DFT results

Formula; Symmetry; Case; Functional; Remark; Result; measured
Ga4HfO8; C2/m; -; PBEsol; -; mean bond length between the Hf site and its 6 nearest neighbours 2.063 Å; -
GaGeSbTe4; I-4m2, no. 119; -; LDA; -; V/N 28.3 Å³ per atom; -
NaAg2; Fd-3m, no. 227; -; r²SCAN; -; V/N 20.7 Å³ per atom; volume 20.72 Å³/atom (diffraction)
SnSi4CGe4; R3m, no. 160; under an applied pressure of 3 GPa; LDA; -; V/N 19.2 Å³ per atom; -
Mo2SSe3; P3m1; +2% biaxial strain in the (0001) plane; rev-vdW-DF2; -; "ΔE vs. the undeformed cell 10.35 meV per atom; mean in-plane stress σ∥ (positive = tensile) 4.211 GPa"; -
LuYNi2In; Amm2; +1% biaxial strain in the (100) plane; PBEsol; -; V/N 19.3 Å³ per atom; -
HfZrSi2O8; I-4m2, no. 119; under an applied pressure of 3 GPa; PBEsol; -; frequency of the lowest Γ-point optical mode (negative values denote imaginary frequencies) 120.8 cm-1; -
AlIn3N4; Cm, no. 8; biaxial ε∥ = -1.5%, (010) plane; GFN1-xTB (tight binding); -; V/N 15.8 Å³ per atom; -
B4PN3; P-43m, no. 215; -; r²SCAN; -; E_f -0.63 eV per atom; -
tetragonal calcium peroxide; I4/mmm, no. 139; -; r²SCAN+rVV10; without LO-TO splitting; highest phonon wavenumber at q = 0 (without LO–TO splitting) 932 cm-1; -
wolframite-type manganese tungstate; -; -; PBE+U; -; net magnetization 0.00 μB per atom; -
MgS; F-43m; -; TPSS; -; theoretical direct band gap 3.701 eV; -
Au4PbSnP4; Amm2, no. 38; biaxial ε∥ = -2.25%, (001) plane; r²SCAN; -; "ΔE vs. the undeformed cell 12.97 meV per atom; mean in-plane stress σ∥ (positive = tensile) -4.632 GPa"; -
cupric oxide (CuO); P4_2/mmc, no. 131; biaxial ε∥ = -1.5%, (001) plane; PBEsol; -; "density of states N(E) averaged over approximately EF ± 0.2 eV 0.573 states/eV per atom; average electron speed at the Fermi level 2.887 10⁵ m/s"; -
GaSBr; Pmmn, no. 59; -; PET-OMat-S (machine-learned potential); doubtful: it includes the strain energy of another functional's geometry; E_f -0.68 eV per atom; -
sodium carbide (NaC); I4_1/acd, no. 142; biaxial ε∥ = +1.5%, (001) plane; PBE; -; V/N 18.5 Å³ per atom; unstrained NaC (I41/acd): volume 18.29 Å³/atom (diffraction)
CdHgMg2Se4; Pmm2, no. 25; shear strain of +3% between the [010] and [100] directions; PET-OMAD-S (machine-learned potential); -; frequency of the lowest Γ-point optical mode (negative values denote imaginary frequencies) 24.99 cm-1; -
Hf2ZrCN; R3m, no. 160; -; SCAN; -; V/N 14.5 Å³ per atom; -
In3GaN4; Pm, no. 6; uniaxial [010] strain of +0.8%; PBEsol; -; "maximum first-shell bond length around indium 2.200 Å; ⟨ε⊥⟩ -0.244 %"; -
SnGe3O8; C2/m, no. 12; under uniaxial strain of +1% in the [001] direction, other dimensions fixed; PBEsol; -; directionally averaged hole effective mass (harmonic mean) 1.333 mₑ; -
ZrTi3O8; C222, no. 21; biaxial ε∥ = -2.4%, (100) plane; PET-OMat-S (machine-learned potential); -; "ΔE vs. the undeformed cell 8.996 meV per atom; mean in-plane stress σ∥ (positive = tensile) -4.876 GPa"; -
Sn2GeSiO8; Cmmm, no. 65; biaxial ε∥ = +1.5%, (001) plane; rigid-ion Morse (force field); -; V/N 10.6 Å³ per atom; -
Hg3STe2; P-3m1, no. 164; same cell size and shape as Cd3STe2; optB88-vdW; -; density of states N(E) averaged over approximately EF ± 0.2 eV 0.489 states/eV per atom; -
SrCaTi2O6; Fm-3m, no. 225; -; PBE; -; "density ρ 4.417 g/cm3; mean distance to the closest neighbouring atom 2.120 Å; unit-cell parameter a 7.832 Å; mean bond length between the Ca site and its 12 nearest neighbours 2.769 Å"; -
VCoNiSi6; I4mm, no. 107; biaxial ε∥ = +1%, (001) plane; PBE; -; "unit-cell parameter a 3.660 Å; c lattice constant 18.65 Å; density ρ 4.481 g/cm3; mean distance to the closest neighbouring atom 2.344 Å; d_min(Ni–first shell) 2.340 Å; maximum first-shell bond length around nickel 2.351 Å"; -
Ba2SrSn3O9; P-3m1, no. 164; -; rigid-ion Morse (force field); -; compression modulus 154 GPa; -
α-silicon nitride; P31c, no. 159; biaxial ε∥ = +0.75%, (0001) plane; PBE; -; electron effective mass m* 0.72 mₑ; Si3N4 (amorphous): electron mass 0.5 m_e (film, approximate value)
AuNiSnBi; P3m1, no. 156; -; PBEsol; -; theoretical bandgap 0.00 eV; -
Zn4FeGaO7; P6_3/mmc, no. 194; -; r²SCAN; -; maximum atom-resolved spin moment 4.170 μ_B; -
wurtzite gallium phosphide; -; uniaxial [11-20] strain of +0.5%; GW (G₀W₀@PBE); -; theoretical bandgap 2.04 eV; GaP (P63mc): band gap 2.19 eV (nanostructure, film, 10 K, photoluminescence excitation)
cesium sodium lanthanum chloride (Cs2NaLaCl6); P4/mmm, no. 123; under an applied pressure of 6 GPa; HSE06@PBE; -; theoretical bandgap 5.27 eV; -
cubic boron phosphide; -; biaxial ε∥ = +0.8%, (001) plane; PBE; -; theoretical bandgap 1.09 eV; unstrained BP (F-43m): band gap 2.1 eV